First-principles data

full-Heusler FeCo<sub>2</sub>Si, neutral Fe vacancy, 32-atom cell, from the pure elements by PBEsol => ΔE<sub>f</sub> 0.4 eV
HfZrSeS3, sheet by PET-MAD-S 1.6+D3(BJ) (machine-learned potential) => formation energy per atom -1.7 eV/atom
WMoTe<sub>4</sub> (tungsten molybdenum telluride) (Pm), atomically thin sheet, 1 layer by PET-MAD-S 1.6 (machine-learned potential) (remark: doubtful: it includes the strain energy of another functional's geometry) => formation energy per atom -0.2 eV/atom
rutile SnO2 (P42/mnm), (100) surface, 9.5 Å film by PBE+D3(BJ) => CBM depth below vacuum 6.4 eV; vs experiment: SnO2 (P42/mnm): electron affinity 4.8 eV
AuTlSe<sub>2</sub> (gold thallium selenide) (I-4m2), (100) face, 5.5 Å film by LDA => density of states within about 0.2 eV of the Fermi energy 0.735 states/eV per atom
hexagonal WSi2 (P6222), (0001) surface, 13.3 Å film by PW91 => work function Φ 4.3 eV; vs experiment: WSi2 (I4/mmm): work function 4.62 eV
NbS<sub>2</sub>Cl<sub>2</sub> (C2/m), atomically thin sheet, 2 layers by PET-MAD-S 1.6+D3(BJ) (machine-learned potential) => cleavage energy E<sub>cl</sub> 0.3 J/m²
rhombohedral KNbO3 (R3m) by r²SCAN => calculated largest gap near E<sub>F</sub> 2.716 eV, calculated HOMO-LUMO gap 2.716 eV
GaAlN<sub>2</sub> (gallium aluminum nitride) (P3m1) by LDA (remark: doubtful: it includes the strain energy of another functional's geometry) => formation energy per atom -1.3 eV/atom
Ti<sub>2</sub>CN (R-3m), (10-10) face, 5.2 Å film by PW91 => calculated E<sub>gap</sub> 0.0 eV
ReSTe (F-43m), (001) face, 5.1 Å film by PBE => E<sub>surf</sub> 0.5 J/m²
CdGeBr<sub>6</sub> (R3), atomically thin sheet, 1 layer by HSE06@PBE => calculated direct band gap 2.614 eV
t-HfO<sub>2</sub>, (100) face, 9.0 Å film by r²SCAN => E<sub>surf</sub> 1.7 J/m²
TaSi<sub>2</sub> (tantalum silicide) (P3<sub>2</sub>12), neutral N interstitial, 27-atom cell, Si-rich by PET-MAD-S 1.6 (machine-learned potential) => ΔE<sub>f</sub> 1.4 eV
GaAl<sub>3</sub>In<sub>4</sub>S<sub>4</sub>Se<sub>4</sub> (Pm) by PBE+rVV10L (remark: doubtful: it includes the strain energy of another functional's geometry) => formation energy referenced to the Pm phases of InGaSSe and InAlSSe -1.816 meV/atom
MnAu2 (I4/mmm), (001) surface, 8.7 Å film by PBE (remark: doubtful: it includes the strain energy of another functional's geometry) => E<sub>surf</sub> 1.2 J/m²
HfZrO<sub>4</sub> (hafnium zirconium oxide) (I4<sub>1</sub>/a) by PBEsol => volume 11 Å3/atom
1T-TiSe<sub>2</sub> by LDA => density of states within about 0.2 eV of the Fermi energy 0.320 states/eV per atom, average electron speed at the Fermi level 4.277 10⁵ m/s
intermetallic Co<sub>3</sub>Al<sub>8</sub> (C2/m) by r²SCAN => calculated E<sub>gap</sub> 0.0 eV
In2SeS (Cm), sheet, 1 layer by MACE-MPA-0 (machine-learned potential) (remark: doubtful: it includes the strain energy of another functional's geometry) => formation energy per atom -0.5 eV/atom
VOCl (Pmmn), sheet, 1 layer by r²SCAN (remark: doubtful: it includes the strain energy of another functional's geometry) => formation energy per atom -2.2 eV/atom
Pb<sub>2</sub>ZrTiO<sub>6</sub> (lead zirconium titanium oxide) (Amm2) by PBE (remark: doubtful) => orientationally averaged effective hole mass (harmonic average) 0.599 mₑ, S-wave velocity of the polycrystalline material 1.731 km/s, Debye temperature from elastic constants 238.1 K
intermetallic Nb<sub>3</sub>Au<sub>2</sub> (I4/mmm) by PET-MAD-S 1.6 (machine-learned potential) => volume 18 Å3/atom; vs experiment: volume 17.34 Å³/atom (diffraction)
L11 NiCu (R-3m), (10-10) surface, 5.1 Å film by SevenNet-0 (machine-learned potential) => E<sub>surf</sub> 1.7 J/m²